vacancy-ordered double perovskite Rb2SnCl6 (Fm-3m) was studied in SCAN, where its ΔEf equals -1.74 eV/atom. When Rb2SnCl6 (Fm-3m) is measured, the formation enthalpy is -1529 kJ/mol (single crystal, 298 K).

GaP (R-3m) was studied in MACE-MPA-0 (machine-learned potential) (remark: without LO-TO splitting), where its highest Γ-point phonon frequency equals 409 1/cm. Measurements on GaP (zinc blende, F-43m) find a highest zone-centre phonon of 367 cm⁻¹ (Raman spectroscopy).

SiC (P-6m2) was studied in PW91 (remark: doubtful: it includes the strain energy of another functional's geometry), where its relative total energy (R3m phase taken as zero) equals 1345 meV atom⁻¹.

CaPbTi2O6 (P4mm) was studied in MACE-MPA-0 (machine-learned potential), where its V/N equals 13.7 Å^3/atom.

Within r²SCAN, perovskite KZnF3 (Pm-3m) is found to have a V/N of 13.3 Å^3/atom. As measured, it has a volume of 13.29 Å³/atom (diffraction).

ZrSnCl6 (P-31m) was studied in optB88-vdW, where its calculated bandgap equals 2.36 eV.

In2AlAs2Sb (Imm2) was studied in PET-OMAD-S (machine-learned potential) (remark: without LO-TO splitting), where its highest Γ-point phonon frequency equals 324 1/cm.

Within r²SCAN, Mo2N (I41/amd) is found to have an a of 4.263 Å, a cell parameter along the c axis of 7.926 Å, a crystal density of 9.497 g cm⁻³, an average distance from each atom to its closest neighbor of 2.092 Å, a shortest N–neighbor distance in the first coordination shell of 2.092 Å and a d_max from N to its first coordination shell of 2.134 Å. In the lab, it shows a = 4.21, c = 8.06 Å (tetragonal) and a density of 9.3 g/cm³ (β, tetragonal).

K2NiCl4 (P4/mmm) was studied in r2SCAN+rVV10, where its ΔEf equals -1.67 eV/atom.

Within PBEsol, Ag5NiSn2 (Pmm2) is found to have a V/N of 17.2 Å^3/atom.

SrCaRu2O6 (I-42m) (under 4 GPa) was studied in LDA, where its net spin moment equals 0.19 Bohr magnetons per atom.

Within PBE+D3(BJ), vacancy-ordered double perovskite Cs2PbCl6 (+0.75% axial strain in the [111] direction) is found to have a CBM effective mass of 0.64 m_0.

Within GLLB-SC, ScAl2N3 (Cm) (fixed GaAl2N3 cell) is found to have a CBM effective mass of 0.40 m_0.

Within r²SCAN, Yb2RbTlS2Se2 (R3m) ((0001) biaxial strain, ε = -2.4%) (remark: doubtful) is found to have a density of states within about 0.2 eV of the Fermi energy of 1.450 states/eV per atom.

Within r²SCAN, Mn6SnO8 (Immm) is found to have a maximum spin magnetic moment on a single atom of 4.370 μ_B.

tetragonal BaTiO3 (under 4 GPa) was studied in PBE, where its V/N equals 13.0 Å^3/atom. Experiment gives BaTiO3 (P4mm) at ambient pressure a volume of 12.86 Å³/atom (diffraction).

Within r²SCAN, Sr2TiN2Br2 (I4/mmm) (under 10 GPa) is found to have a directional harmonic mean hole mass ⟨1/mh*⟩⁻¹ of 1.049 m_0.

Within CHGNet 0.3.0 (machine-learned potential), SnSiO4 (Cmmm) (-0.8% axial strain in the [100] direction) is found to have a V/N of 10.1 Å^3/atom.

Mo2SeTe3 (P3m1) (at 4 GPa) was studied in GW (G0W0 from PBE) (remark: doubtful), where its calculated bandgap equals 0.80 eV.

Within BLYP, SnSi4C5 (I-4m2) is found to have a CBM effective mass of 0.31 m_0.

Within vdW-DF-C09, Na2H6SeSO10 (P1) (remark: doubtful) is found to have a directional harmonic mean hole mass ⟨1/mh*⟩⁻¹ of 7.752 m_0.

Within r²SCAN, CoPt3Ge4 (Pm) (+0.75% biaxial strain in the (001) plane) is found to have a strain energy of 1.413 meV atom⁻¹ and a mean biaxial stress (tension positive) of 1.977 GPa.

Within LAK, WMo2N3 (P63/mmc) (under 7.5 GPa) is found to have a calculated bandgap of 0.00 eV.

Within revTPSS, WMo7N8 (P3m1) is found to have a V/N of 10.0 Å^3/atom.

Within vdW-DF-cx, FeZnO2 (P-6m2) (remark: not the ground state) is found to have a V/N of 11.4 Å^3/atom.

Within LDA, AuGaTe2 (P-3m1) is found to have a ΔEf of -0.09 eV/atom.

Within Stillinger-Weber (force field), sphalerite (ZnS) is found to have a V/N of 19.7 Å^3/atom. In experiments on it, the volume is 19.84 Å³/atom (diffraction).

Within PBE, WMoO6 (Pmma) (+3.6% shear strain between [100] and [001]) is found to have an average distance from each atom to its closest neighbor of 1.822 Å, a shortest W–neighbor distance in the first coordination shell of 1.760 Å and a d_max from W to its first coordination shell of 1.913 Å.

Within optB88-vdW, NbReMo2Se8 (Imm2) is found to have a bulk modulus K of 47 GPa.

Within optB88-vdW, InAl3As4 (R3m) is found to have a CBM effective mass of 0.07 m_0.

Within PBE+U, FeCrAsO5 (C2/c) is found to have an a of 7.951 Å, a length of lattice vector b of 7.954 Å, a cell parameter along the c axis of 7.355 Å and an interaxial angle β in the conventional cell of 121.8 degrees.

K4CdP2 (R-3m) was studied in PBE, where its V/N equals 36.9 Å^3/atom.